First-principles data

| crystal | space group | theory | formation enthalpy [eV per atom] | measured |
|---|---|---|---|---|
| alpha-CoI2 | - | PBEsol | 0.0 | formation enthalpy -88.7 kJ/mol (298 K) |
| Tl2Te | C2/c | MACE-MPA-0 (a learned potential that was trained on PBE), at its own relaxed structure and not DFT's | -0.3 | formation enthalpy -19.2 kcal/mol (298 K) |
| SnCaSiO5 | C2/c | HSEsol | -2.7 | - |
| BiAgCs2Br6 double perovskite | - | HSEsol | -1.2 | - |
| rocksalt CsF | - | HSE06 | -2.7 | formation enthalpy -2.868 eV/atom (298.15 K, evaluated thermochemical data) |
| In3Ce | Pm-3m | rev-vdW-DF2 | -0.4 | formation enthalpy -47.88 kcal/mol (AuCu3 type, 298 K, DTA) |
| Co2B | I4/mcm | AM05 | -0.3 | - |
| AgTi2 | I4/mmm | HSE06 | 0.0 | formation enthalpy -6.901 kJ/mol (powder, direct synthesis calorimetry) |
| filled skutterudite Os4CeP12 | - | SCAN | -0.7 | - |
| chalcopyrite CuGaTe2 | I-42d | revPBE | -0.3 | formation enthalpy -168.2 kJ/mol, or -0.4358 eV/atom |
| long-period superstructure epsilon-SnCu3 | - | r2SCAN | 0.0 | SnCu3 (phase not stated): formation enthalpy -8 kcal/mol |
| ErPdBi | F-43m | HSE06+D3 | -1.2 | - |
| Sr2Si5N8 | Pmn2_1 | HSEsol | -1.4 | - |
| Th3P4-type La3Te4 | - | revPBE+D3 | -1.6 | - |
| RhLaO3 | Pnma | SCAN | -2.5 | - |
| tetragonal TlS | I4/mcm | vdW-DF2 | -0.3 | formation enthalpy -52.72 kJ/mol, or -0.2732 eV/atom (298 K) |
| c-Zr3N4 | I-43d | BLYP | -1.4 | - |
| B2 AgMg | Pm-3m | optB88-vdW | -0.3 | formation enthalpy -37 kJ/mol |
| D023 HfAl3 | I4/mmm | MACE-MPA-0 (a learned potential that was trained on PBE), at its own relaxed structure and not DFT's | -0.4 | formation enthalpy -148 kJ/mol (powder, 300 K, high-temperature direct drop calorimetry) |
| Ga4Pb4GeS12 | P-42_1c | r2SCAN | -0.7 | - |
| Pb4FeSb6S14 | P21/c | rVV10 | -0.4 | - |
| beta-pyrochlore Os2RbO6 | - | BLYP | -1.4 | - |
| Ba4Ga4SnSe12 | P-421c | PBE | -1.2 | - |
| MnBaO3 | P6_3mc | r2SCAN+U | -2.5 | - |